| Compound | Symmetry | Method | Result | observed |
|---|---|---|---|---|
| tetragonal K4OsO4 | I4/m, No. 87 | r2SCAN meta-GGA | magnetic moment 0.00 Bohr magnetons per atom | - |
| orthorhombic Sr2Pd4Sb3 | Cmce, No. 64 | r2SCAN meta-GGA | calculated band gap 0.00 eV | - |
| Rb2C6O4Br2·2H2O | P21/c | r2SCAN + SOC | spin-orbit-induced spin splitting in the valence band 0.00 meV; α (VB spin splitting) 0.00 eV Å; conduction-band spin splitting Δc 0.00 meV; spin-splitting parameter α of the conduction band 0.00 eV Å | - |
| monoclinic Cs2TeO2F4 | C2/m, No. 12 | r2SCAN meta-GGA | hole effective mass along [010] 2.9 mₑ; effective mass of holes in a direction inclined at 18° to [101] 9.8 mₑ | - |
| monoclinic Ba2SrY2Cu2PtO10 | C2/m, No. 12 | r2SCAN meta-GGA | distance between the nearest copper and oxygen atoms 1.93 angstrom; distance between the nearest platinum and oxygen atoms 2.01 angstrom; distance between the nearest yttrium and oxygen atoms 2.25 angstrom; distance between the nearest barium and oxygen atoms 2.48 angstrom; distance between the nearest strontium and oxygen atoms 2.61 angstrom | - |
| orthorhombic Mg3Zn3Al8 | Immm, No. 71 | r2SCAN meta-GGA | formation enthalpy 0.04 eV per atom | - |
| monoclinic Na2Sr2USe6 | C2/m, No. 12 | r2SCAN+rVV10 | cell volume per atom 29.1 Å3/atom | - |
| triclinic C9H20LiN3O2S | P-1, No. 2 | r2SCAN+rVV10 | distance between the nearest carbon and hydrogen atoms 1.08 angstrom; distance between the nearest carbon and nitrogen atoms 1.17 angstrom; distance between the nearest oxygen and sulfur atoms 1.45 angstrom; distance between the nearest lithium and oxygen atoms 1.89 angstrom | - |
| rock salt SrTe | Fm-3m, No. 225 | r2SCAN+rVV10 | shear elastic modulus 23.3 GPa; elastic modulus 57.8 GPa; Poisson ratio (ν) 0.24; D_calc 4.83 g/cc; bulk modulus B 36.7 GPa; universal anisotropy index A^U 1.0 | density = 4.83 g/cm³ (rock-salt), bulk modulus = 39.5 GPa (powder) |
| orthorhombic HfNbAl | Imma, No. 74 | r2SCAN meta-GGA | unscreened intraband plasma energy 3.90 eV; minimum unscreened ħω_p over polarizations 3.68 eV; ħω of the lowest plasmon 18.16 eV; LSPR quality factor −ε′/ε″ (λ = 633 nm) 0.08; opaque-surface solar absorptance α_sol 39 %; daylight transmittance of a 10 nm film 20 % | - |
| orthorhombic Cu4AuSi | Imma, No. 74 | r2SCAN meta-GGA | Cu 3d projected DOS at the Fermi level (states/eV per Cu atom) 0.10; Au 5d projected DOS at the Fermi level (states/eV per Au atom) 0.087; Si 3p projected DOS at the Fermi level (states/eV per Si atom) 0.37 | - |
| rhombohedral Ac2TiP2N6 | R-3m, No. 166 | r2SCAN meta-GGA | Ac-site Vzz 33.8 ×10²¹ V/m²; (Vxx − Vyy)/Vzz at the Ac site 0.00; Ti-site Vzz 0.91 ×10²¹ V/m²; (Vxx − Vyy)/Vzz at the Ti site 0.00; unsigned quadrupole coupling constant (QCC) of Ti 5.43 MHz; highest Ti NQR frequency 1.16 MHz | - |
| monoclinic KMnThSe4 | P21/m, No. 11 | r2SCAN+rVV10 | average partial charge on potassium by Bader partitioning 0.82 e; average partial charge on manganese by Bader partitioning 1.02 e; average partial charge on thorium by Bader partitioning 2.22 e; average partial charge on selenium by Bader partitioning -1.01 e | - |
| tetragonal CaPd9Bi2 | P4/mmm, No. 123 | r2SCAN meta-GGA | absorption cross section per unit volume of a small sphere in water from 400 to 700 nm 14 μm²/μm³; absorption cross section per unit volume of a small sphere in water from 700 to 1350 nm 3.7 μm²/μm³ | - |
| monoclinic C8H12N2O6 | P21/c, No. 14 | r2SCAN+rVV10 | calculated Eg^dir 3.11 eV | - |
| orthorhombic ScCoGe2 | Pbam, No. 55 | r2SCAN meta-GGA | 3d orbital population per Sc atom (occupied states) 2.0; DOS-weighted average of E − EF over occupied Sc 3d states -2.37 eV; 3d orbital population per Co atom (occupied states) 7.9; DOS-weighted average of E − EF over occupied Co 3d states -2.06 eV; 4s orbital population per Ge atom (occupied states) 1.4; DOS-weighted average of E − EF over occupied Ge 4s states -8.97 eV | - |
| C4H5O3F3 | P-1 | r2SCAN+rVV10 shifted to the HSE06 gap | direct absorption edge (α = 1 μm⁻¹) 7.01 eV; calculated offset of the absorption onset above the band gap 0.21 eV; direct absorption edge (α = 10 μm⁻¹) 8.15 eV; coefficient of direct absorption for 589 nm light 0.00 per μm; ideal solar cell efficiency for a 0.5 μm thick absorber with direct absorption only 0.0 % | - |
| hexagonal ZrMn6GaGe5 | P-6m2, No. 187 | r2SCAN meta-GGA | Zr 4d projected DOS at the Fermi level (states/eV per Zr atom) 0.42; Mn 3d projected DOS at the Fermi level (states/eV per Mn atom) 0.32; Ga 4s projected DOS at the Fermi level (states/eV per Ga atom) 0.010; Ga 4p projected DOS at the Fermi level (states/eV per Ga atom) 0.098; Ge 4s projected DOS at the Fermi level (states/eV per Ge atom) 0.005; Ge 4p projected DOS at the Fermi level (states/eV per Ge atom) 0.085 | - |
| cubic Y2Bi2O7 | Fd-3m, No. 227 | r2SCAN meta-GGA | D_calc 7.42 g/cc | - |
| monoclinic Mg4RhPt | C2/m, No. 12 | r2SCAN meta-GGA | unscreened intraband plasma energy 4.90 eV; minimum unscreened ħω_p over polarizations 4.08 eV; ħω of the lowest plasmon 9.89 eV; LSPR quality factor −ε′/ε″ (λ = 633 nm) 0.61; opaque-surface solar absorptance α_sol 36 %; daylight transmittance of a 10 nm film 33 % | - |
| monoclinic CaMn2(PO4)2 | C2/c, No. 15 | r2SCAN+U | cell volume per atom 12.8 Å3/atom | - |
| monoclinic La4SnSb | C2/c, No. 15 | r2SCAN meta-GGA | average volume of lanthanum atoms by Bader partitioning 30.9 Å^3; average volume of tin atoms by Bader partitioning 35.8 Å^3; average volume of antimony atoms by Bader partitioning 41.6 Å^3 | - |
| orthorhombic VMo2Si | Ama2, No. 40 | r2SCAN meta-GGA | 3d orbital population per V atom (occupied states) 4.0; DOS-weighted average of E − EF over occupied V 3d states -2.08 eV; 4d orbital population per Mo atom (occupied states) 5.4; DOS-weighted average of E − EF over occupied Mo 4d states -2.87 eV; 3p orbital population per Si atom (occupied states) 2.9; DOS-weighted average of E − EF over occupied Si 3p states -4.13 eV | - |
| monoclinic Tl4MoF7 | C2/m, No. 12 | HSE06 hybrid DFT | calculated band gap 2.90 eV | - |